Simulation summary

L12 FeNi3 (space group Pm-3m); LDA; density of electronic states g(E) within roughly 0.2 eV on either side of the Fermi level: 0.810 states/eV per atom; avg. Fermi velocity v_F: 2.976 10⁵ m/s; spin polarisation in the vicinity of the Fermi level: -59.91 %; highest spin magnetic moment among all atomic sites: 2.792 μ_B; vs expt.: ordered moment 2.75 μB (for Fe, neutron diffraction)
(11-20)-oriented hexagonal MoNbN2 surface (space group P-6m2), 8.8-Å-thick slab; GGA-PBE (remark: doubtful: it includes the strain energy of another functional's geometry); surface energy σ: 1.6 J/m2
trigonal Ge5Si (space group P-3m1), neutral vacant silicon site, Ge-rich limit, 36-atom supercell; r²SCAN; E_form: 3.0 eV
HfZrO4 (space group I-4m2), (100) surface, 4.0 Å film; HSE06@PBE; calculated VBM–CBM gap: 6.3 eV
BaSrScNbO6 (space group P4/nmm); LDA (remark: doubtful); electron effective mass m*: 0.41 m_e
GeSiCSn (space group R3m), neutral Si vacancy, 28-atom cell; GGA-PBE; largest host-atom relaxation distance: 0.440 Å
trigonal SnSTe (space group P3m1), two-dimensional crystal, 2L; vdW-DF-cx; density of electronic states g(E) within roughly 0.2 eV on either side of the Fermi level: 0.364 states/eV per atom
defect chalcopyrite Ga2ZnTe4, neutral vacant gallium site (site 1 of 2), supercell size: 35 atoms, reference: pure elements; GGA-PBE; E_form: 2.8 eV